## FeIr3 [Pm-3m]
vdW-DF-cx results
remark: not the ground state; doubtful
average band velocity magnitude at EF: 2.871 10⁵ m/s

## 1T-NbSe2 [P-3m1], -1% isotropic strain within the (0001) plane
GFN1-xTB (tight binding) results
V/N: 17 A^3/atom
measured: unstrained NbSe2 (P-6m2): volume 22.24 Å³/atom (diffraction)

## SnSi2O6 [C2], -1.2% isotropic strain within the (010) plane
DFT-PBE results
E(ε) − E(0): 1.432 meV/atom
mean biaxial stress (tension positive): -1.100 GPa

## Ba2TiO4 [I4/mmm], lattice fixed to that of Ba2HfO4
DFT-PBEsol results
shear modulus (VRH average): 45.99 GPa
modulus of elasticity (Hill average): 111.1 GPa
elastic stiffness coefficient c11: 127.7 GPa
elastic stiffness coefficient c12: 37.81 GPa
elastic stiffness coefficient c13: 36.52 GPa

## ordered W0.5Mo0.5SeTe [P3m1]
r2SCAN+D3(BJ) results
E_f: -0.4 eV atom⁻¹

## cubic BaSnO3, input structure: Amm2 (No. 38)
GW (G₀W₀@PBE) results
calculated VBM–CBM gap: 2.1 eV
measured: band gap 2.99 eV (cubic perovskite, single crystal, 298 K, indirect, melt-grown, undoped, optical absorption)

## GaAl3O6 [Cm], +3.6% shear strain between [100] and [010]
PET-MAD-S 1.6 (machine-learned potential) results
E(ε) − E(0): 4.767 meV/atom
shear stress: 4.419 GPa

## ordered Ge0.25Si0.75O2 [Immm], -1.5% [010] uniaxial strain
PET-OMat-S (machine-learned potential) results
E(ε) − E(0): 2.850 meV/atom
uniaxial normal stress (compression negative): -7.412 GPa

## Cd3HgTe4 [Pm], +3% uniaxial strain along [010]
Stillinger-Weber (force field) results
V/N: 34 A^3/atom

## δ-WN [P-6m2]
CHGNet 0.3.0 (machine-learned potential) results
V/N: 10 A^3/atom
measured: volume 10.23 Å³/atom (diffraction)

## SrPbTi2O6 [Pmm2]
GLLB-SC results
calculated minimum vertical band gap: 3.765 eV

## Ga4As3Bi [Pmm2]
DFT-r2SCAN results
V/N: 25 A^3/atom

## TaWMo2S8 [Pmm2], +3.6% [100] uniaxial strain
GFN1-xTB (tight binding) results
V/N: 18 A^3/atom

## fcc Cu
DFT-PBEsol results
elastic stiffness coefficient c44: 91.71 GPa
νH: 0.341
polycrystalline longitudinal sound velocity: 5.111 km s⁻¹
aggregate shear-wave velocity VS: 2.511 km s⁻¹
Debye temperature from elastic constants: 373.5 K
measured: C44 75.4 GPa (single crystal, 298 K, adiabatic), Poisson's ratio 0.343 (A1 (fcc)), longitudinal speed of sound 5.01 km/s (298 K), transverse speed of sound 2270 m/s (298 K, rolled), Debye temperature 343 K (compiled low-temperature limit)

## Cs4MnAs2Cl12 [R-3m], -1.5% [1-100] uniaxial strain
DFT-PBEsol results
lattice parameter c: 35.59 Å
crystallographic density Dx: 3.582 g/cm3
mean distance to the closest neighbouring atom: 2.643 Å
distance from chlorine to the closest atom in its first coordination shell: 2.336 Å
d_max from Cl to its first coordination shell: 2.724 Å
mean transverse strain ε_trans: 0.392 %

## YbMg2Sb2 [P-3m1], -0.75% biaxial strain in the (0001) plane
PET-OMat-S (machine-learned potential) results
remark: doubtful: it relaxed to a cell whose proportions differ from the given one's by over 8%
minimum optical phonon frequency ω_min at the Γ point (imaginary modes negative): 85.27 cm-1

## BiO2 [P4_2/mnm], under an applied pressure of 8 GPa
DFT-r2SCAN results
lattice parameter a: 4.998 Å
lattice parameter c: 3.512 Å
crystallographic density Dx: 9.121 g/cm3
mean distance to the closest neighbouring atom: 2.175 Å
distance from bismuth to the closest atom in its first coordination shell: 2.175 Å
d_max from Bi to its first coordination shell: 2.220 Å

## In2TeS [Fmmm], -2% biaxial strain in the (100) plane
DFT-PBE results
V/N: 30 A^3/atom

## PtNi3Si4 [Pmc2_1], +2% [100] uniaxial strain
SevenNet-l3i5 (machine-learned potential) results
E(ε) − E(0): 1.306 meV/atom
uniaxial normal stress (compression negative): 1.669 GPa

## Cu2AuIn2 [P3m1], -1% isotropic strain within the (10-10) plane
DFT (LDA) results
calculated VBM–CBM gap: 0.0 eV

## Ti2RuFe [P4/mmm]
DFT (LDA) results
remark: doubtful
density of states N(E) averaged over approximately EF ± 0.2 eV: 0.343 states/eV per atom

## CsBrF6 [R-3], -1.5% uniaxial strain along [0001]
DFT-PBEsol results
mean transverse strain ε_trans: 0.410 %

## MnFeNi6 [P4/mmm], +0.5% isotropic strain within the (100) plane
MACE-MPA-0 (machine-learned potential) results
E(ε) − E(0): 0.480 meV/atom
mean biaxial stress (tension positive): 1.343 GPa

## Tm3Mn9Sn3Si2 [P-62m]
DFT-PBE results
lattice parameter a: 9.373 Å
lattice parameter c: 3.711 Å